D022 VNi3 (space group I4/mmm), (100) surface, 3.5 Å film by MEAM (force field) → surface energy σ 2.0 J/m^2
Ni (space group Fm-3m), (001) surface, 5.3 Å film by vdW-DF-cx → DOS near EF (about ±0.2 eV) 1.711 states/eV per atom, spin polarisation in the vicinity of the Fermi level -78.02 %, largest atomic spin magnetic moment 0.734 Bohr magnetons
WMoTe2Se2 (space group Pm) by DFT-LDA (remark: doubtful: it includes the strain energy of another functional's geometry) → enthalpy of formation -0.4 eV atom⁻¹
trigonal AlIn2P3 (space group P3m1), neutral vacancy on the In sublattice (V_In) (site 2 of 2), 24-atom cell, from the pure elements by SevenNet-l3i5 (machine-learned potential) → formation energy 3.0 eV
GaAlO3 (space group R32) by HSE06 hybrid DFT → calculated widest band gap in the vicinity of the Fermi level 5.942 eV, calculated ε(lowest unoccupied) − ε(highest occupied) 5.942 eV; vs lab value: GaAlO3 (alloy, R-3c): band gap 6.45 eV (film, XPS energy-loss onset)
tetragonal MoTiC (space group I-4m2), N incorporated on the C sublattice (N_C) (next to 2 Mo and 4 Ti), 25% N by DFT (PBEsol) → DOS near EF (about ±0.4 eV) 0.655 states/eV per atom
A15 Ta3Au (space group Pm-3n) by r2SCAN meta-GGA → cell volume per atom 18 Å^3/atom; vs lab value: volume 17.78 Å³/atom (diffraction)
tetragonal TiSiO4 (space group I-4m2) by PW91 (remark: doubtful) → electron effective mass 1.07 m₀
monoclinic Mo2W2S3Te5 (space group Pm) by HSE06 hybrid DFT → calculated widest band gap in the vicinity of the Fermi level 0.512 eV, calculated ε(lowest unoccupied) − ε(highest occupied) 0.512 eV
rhombohedral Mo2N(10-11) surface (space group R-3m), 4.9 Å film by DFT-LDA → DOS near EF (about ±0.2 eV) 0.690 states/eV per atom
rhombohedral Sn4As3 (space group R-3m) by DFT (PBE) (remark: doubtful: it includes the strain energy of another functional's geometry) → enthalpy of formation 0.0 eV atom⁻¹
monoclinic GaBi2SbTe6 (space group Cm) by DFT (PBEsol) → DOS near EF (about ±0.4 eV) 0.424 states/eV per atom
wurtzite AlSb(11-20) surface, 8.8 Å film by TPSS → E_vac − E_VBM 5.1 eV; vs lab value: AlSb (phase not stated): ionisation energy 5.22 eV (photothreshold)
monoclinic SnGe2SeTe2(010) surface (space group Cm), 8.3 Å film by r2SCAN meta-GGA → EA 4.0 eV
trigonal Si3Ge2Sn (space group P3m1), neutral Ge-on-Si antisite defect (Ge_Si) (next to 1 Ge and 3 Sn), 24-atom cell, from the pure elements by PET-OMat-S (machine-learned potential) → formation energy -0.1 eV
rock-salt ScN (space group Fm-3m) by r2SCAN meta-GGA → incompressibility 212 GPa; vs lab value: bulk modulus 221 GPa (powder, synchrotron XRD in a diamond anvil cell to 53.9 GPa)